Computed values

Compound	Symmetry	Case	experiment	Theory	Remark	Net magnetic moment [μB/atom]
Heusler MnCo2Si	Fm-3m	cell parameters taken from MnCo2Ge	unstrained MnCo2Si (L2_1 full Heusler, Fm-3m): saturation moment per atom = 1.275 μB	LAK	-	1.25
Fe1 Ni6 Pt1	Pmm2	-	-	DFT-PBE	-	0.88
Se1 Te3 V2	P3m1	-	-	PBE+D3(BJ)	-	0.28
V2Se3Te	-	sheet, -1.2% biaxial strain in its plane	-	DFT-r2SCAN	-	0.33
double perovskite barium iron molybdate	-	uniaxial strain ε = +1.5% along [111]	unstrained Ba2FeMoO6 (Fm-3m): saturation moment per atom = 0.37 μB (polycrystal, 8 K, SQUID magnetometry)	SCAN	-	0.40
As2 Cl2 Cr1 Zn3	Cmm2	[010], [001] shear strain component = +6.75%	-	DFT-PBEsol	-	0.49
Fe1 Rh1	Pm-3m	cell parameters taken from CoFe	unstrained Fe1 Rh1 (CsCl-type, Pm-3m): saturation moment per atom = 1.85 μB (polycrystal, 52.0 at.% Rh; high-temperature ferromagnetic phase, extrapolated to 0 K, magnetization)	DFT-PBEsol	-	1.61
O4 Ta1 Ti1	Cmmm	cell parameters taken from YTaO4	-	DFT-r2SCAN	-	0.17
Pd3Fe	C2/m	-	Pd3Fe (Pm-3m): net moment = 1.1 μB/atom (reduced to 0 K, by magnetic induction measurements)	WC	-	1.00
Ba2 Co1 S4 Zn1	P4/mmm	-	-	optB86b-vdW	doubtful	0.19
B6 Fe4 La3 Ru4	Fmm2	-	-	DFT-r2SCAN	-	0.20
Gd2Ru4In17	I-42m	-	-	PBE+U	-	0.00
Fe2CoNi	P4/mmm	+1% biaxial strain in the (001) plane	-	DFT-PBEsol	-	1.93
F10 Gd3 Na1	Fm-3m	-	-	PBE+U	-	1.50
B3 Ba1 Cr1 O7	Cmme	-	-	PBE+U	-	0.25
NaLi2VO3	P42/mnm	-	-	DFT-r2SCAN	-	0.02
As1 Cu2 Mn2 Sb1	P4mm	-	-	DFT-PBE	not the ground state	0.70
fcc cobalt	-	-	saturation moment per atom = 1.7 μB (close-packed cubic)	DFT-r2SCAN	-	1.84
Se4 Sn1 V1	P-3m1	uniaxial strain ε = -1.5% along [11-20]	-	PBE+D3(BJ)	-	0.18
Co5 Fe6 V1	Cmmm	[100], [010] shear strain component = +4.5%	-	revPBE	doubtful	1.91
MnMgCl2Br2	C2/m	-	-	DFT (LDA)	-	0.83
Co1 Fe1	R-3m	uniaxial strain ε = +1.5% along [0001]	unstrained Co1 Fe1 (CsCl type (B2), Pm-3m): saturation moment per atom = 2.35 μB (atomically ordered)	DFT-r2SCAN	-	2.23
Bi1 Mn1 Sb1 Se4	-	sheet	-	LAK	-	0.71
Mg1 Mn6 Sn6	P6/mmm	↑↓↑↓ spin stacking of (0001) planes	-	DFT-PBE	-	0.00